Compound; Symmetry; Method; Result; expt.
Ba4NBr3; Pmn21; r²SCAN+rVV10; "electric field gradient Vzz at N -1.40 ×10²¹ V/m²; EFG asymmetry parameter η at the N site 0.56; absolute value of eQV_zz/h at the nitrogen nucleus 0.692 MHz; max. NQR freq. (N) 0.616 MHz"; -
K2AsBr5; I4mm; r²SCAN+rVV10; "electric field gradient Vzz at K 0.28 ×10²¹ V/m²; EFG asymmetry parameter η at the K site 0.47; absolute value of eQV_zz/h at the potassium nucleus 0.405 MHz; max. NQR freq. (K) 0.210 MHz; electric field gradient Vzz at As -8.97 ×10²¹ V/m²; EFG asymmetry parameter η at the As site 0.00"; -
SrYbZn2O2S2; P3m1; r2SCAN; "electric field gradient Vzz at Sr 8.46 ×10²¹ V/m²; EFG asymmetry parameter η at the Sr site 0.00; absolute value of eQV_zz/h at the strontium nucleus 62.4 MHz; max. NQR freq. (Sr) 10.4 MHz"; -
FrGdCdSe3; Cmcm; r²SCAN+rVV10; "electric field gradient Vzz at Cd -7.25 ×10²¹ V/m²; EFG asymmetry parameter η at the Cd site 0.02"; -
Na3PaSn2S6; C2/m; r2SCAN; "electric field gradient Vzz at Pa 13.5 ×10²¹ V/m²; EFG asymmetry parameter η at the Pa site 0.22; electric field gradient Vzz at Sn 0.33 ×10²¹ V/m²; EFG asymmetry parameter η at the Sn site 0.04"; -
YRhGe3; P2/m; r2SCAN; "electric field gradient Vzz at Y 2.90 ×10²¹ V/m²; EFG asymmetry parameter η at the Y site 0.30; electric field gradient Vzz at Rh -5.01 ×10²¹ V/m²; EFG asymmetry parameter η at the Rh site 0.26"; -
MgRh2SnO6; R3; r2SCAN; "electric field gradient Vzz at Mg 0.66 ×10²¹ V/m²; EFG asymmetry parameter η at the Mg site 0.00; absolute value of eQV_zz/h at the magnesium nucleus 3.16 MHz; max. NQR freq. (Mg) 0.948 MHz; electric field gradient Vzz at Sn 5.22 ×10²¹ V/m²; EFG asymmetry parameter η at the Sn site 0.00"; -
CaPdUO6; P-31c; r2SCAN; "electric field gradient Vzz at O 11.4 ×10²¹ V/m²; EFG asymmetry parameter η at the O site 0.30; absolute value of eQV_zz/h at the oxygen nucleus 7.06 MHz; max. NQR freq. (O) 2.08 MHz"; -
AgAuZn5; P4/mmm; r2SCAN; "electric field gradient Vzz at Ag -3.26 ×10²¹ V/m²; EFG asymmetry parameter η at the Ag site 0.00"; -
CoCr2Se4; C2/m; r2SCAN; "electric field gradient Vzz at Co 6.51 ×10²¹ V/m²; EFG asymmetry parameter η at the Co site 0.78; absolute value of eQV_zz/h at the cobalt nucleus 66.1 MHz; max. NQR freq. (Co) 13.2 MHz; electric field gradient Vzz at Cr -0.46 ×10²¹ V/m²; EFG asymmetry parameter η at the Cr site 0.15"; -
CePdGeH; P4/nmm; r2SCAN; "electric field gradient Vzz at Pd 1.05 ×10²¹ V/m²; EFG asymmetry parameter η at the Pd site 0.19; absolute value of eQV_zz/h at the palladium nucleus 16.8 MHz; max. NQR freq. (Pd) 5.00 MHz; electric field gradient Vzz at Ge 4.63 ×10²¹ V/m²; EFG asymmetry parameter η at the Ge site 0.16"; -
alpha-lithium orthoborate; -; r2SCAN; "electric field gradient Vzz at B 2.70 ×10²¹ V/m²; EFG asymmetry parameter η at the B site 0.06; absolute value of eQV_zz/h at the boron nucleus 2.65 MHz; max. NQR freq. (B) 1.32 MHz"; -
SrNi2P4; I4/mmm; r2SCAN; "electric field gradient Vzz at Sr -4.45 ×10²¹ V/m²; EFG asymmetry parameter η at the Sr site 0.00; absolute value of eQV_zz/h at the strontium nucleus 32.8 MHz; max. NQR freq. (Sr) 5.47 MHz; electric field gradient Vzz at Ni -0.83 ×10²¹ V/m²; EFG asymmetry parameter η at the Ni site 0.00"; -
NaPbInTe3; P21/m; r²SCAN+rVV10; "electric field gradient Vzz at Na 1.15 ×10²¹ V/m²; EFG asymmetry parameter η at the Na site 0.01; absolute value of eQV_zz/h at the sodium nucleus 2.89 MHz; max. NQR freq. (Na) 1.44 MHz; electric field gradient Vzz at Pb -12.9 ×10²¹ V/m²; EFG asymmetry parameter η at the Pb site 0.15"; -
SrCrO4 (strontium chromate); I41/a; r2SCAN; "electric field gradient Vzz at Sr -3.33 ×10²¹ V/m²; EFG asymmetry parameter η at the Sr site 0.00; absolute value of eQV_zz/h at the strontium nucleus 24.5 MHz; max. NQR freq. (Sr) 4.09 MHz; electric field gradient Vzz at Cr 1.87 ×10²¹ V/m²; EFG asymmetry parameter η at the Cr site 0.00"; SrCrO4 (P21/c): field gradient asymmetry = 0.33 (for Sr, by nuclear magnetic resonance), quadrupole coupling = 35 MHz (for Sr, for ⁸⁷Sr, by nuclear magnetic resonance)
SrIrF6; R-3; r2SCAN; "electric field gradient Vzz at Sr -0.83 ×10²¹ V/m²; EFG asymmetry parameter η at the Sr site 0.00; absolute value of eQV_zz/h at the strontium nucleus 6.12 MHz; max. NQR freq. (Sr) 1.02 MHz; electric field gradient Vzz at F 16.5 ×10²¹ V/m²; EFG asymmetry parameter η at the F site 0.20"; -